Calculated properties

| Compound | Symmetry | System | Method | Remark | Ionization energy [eV] | experiment |
|---|---|---|---|---|---|---|
| rock-salt KCl | - | (110) surface plane, film thickness 6.6 Å | DFT (LDA) | - | 5.59 | KCl (Fm-3m): ionisation energy 8.72 eV (photoelectric threshold) |
| SnGeTe<sub>2</sub> | Cm | (010) surface plane, film thickness 8.6 Å | DFT (PBE) | - | 4.65 | - |
| NaCdSb | Pnma | (010) surface plane, film thickness 7.1 Å | DFT (LDA) | - | 4.37 | - |
| HfSSe | P3m1 | ultrathin sheet, 3 ML | PBE+D3(BJ) | doubtful | 5.72 | - |
| Sr<sub>2</sub>HfSnO<sub>6</sub> | I4/m | (100) surface plane, film thickness 5.6 Å | DFT (LDA) | - | 5.70 | - |
| MgTe | - | (10-10) thin film, around 12 angstroms thick, outermost tellurium swapped out for sulfur | PBE+D3(BJ) | - | 5.68 | - |
| Mg<sub>2</sub>ZnO<sub>3</sub> | Immm | (001) surface plane, film thickness 4.5 Å | hybrid DFT (HSE06) | - | 4.74 | - |
| HfSi<sub>2</sub>C<sub>3</sub> | Cmc2<sub>1</sub> | (110) surface plane, film thickness 14.9 Å | DFT (PBEsol) | - | 3.68 | - |
| Ga<sub>2</sub>SeS | R3m | ultrathin sheet, 2 ML | rev-vdW-DF2 | doubtful | 5.52 | - |
| zinc-blende ZnS | - | (110) surface plane, film thickness 5.8 Å | DFT (r2SCAN) | - | 6.30 | ionisation energy 7.5 eV ((110) face, photoemission) |
| rock-salt MgO | - | (001) surface plane, film thickness 10.5 Å | DFT (LDA) | - | 5.37 | MgO (Fm-3m): ionisation energy 6.7 eV (MIES) |
| P | - | Sb on a lattice site (Sb<sub>P</sub>) in a sheet, substituted fraction x = 1/32 | DFT (r2SCAN) | doubtful | 6.35 | - |